Calculated properties

Na3SbS4 (I-43m); MACE-MPA-0+D3(BJ) (machine-learned potential); cell volume per atom 22.2 Å³/atom; vs experiment: Na3SbS4 (P-421c): volume = 23.39 Å³/atom (diffraction)
AlP (P6_3/mmc); DFT (PBE); cell volume per atom 19.9 Å³/atom
Ag2Mg2CS (P4mm); PET-MAD-S 1.6 (machine-learned potential); cell volume per atom 17.8 Å³/atom
C15 YRh2, -1.5% isotropic strain within the (001) plane; CHGNet 0.3.0 (machine-learned potential); cell volume per atom 17.9 Å³/atom; vs experiment: unstrained YRh2 (Fd-3m): volume = 17.49 Å³/atom (diffraction)
Hg4Cr2As3I3 (Pm), +0.75% biaxial strain in the (100) plane; PET-OMat-S (machine-learned potential); cell volume per atom 33.4 Å³/atom
HfSnSe4 (C2/m); PBE+D3(BJ); cell volume per atom 25.2 Å³/atom
Mo6SnS8 (R-3), -0.8% uniaxial strain along [0001]; PET-MAD-S 1.6 (machine-learned potential); cell volume per atom 18.9 Å³/atom; vs experiment: unstrained Mo6SnS8 (R-3): volume = 18.43 Å³/atom (diffraction)
Ti8Si7Ge (P2/m); DFT (PBE); cell volume per atom 14.8 Å³/atom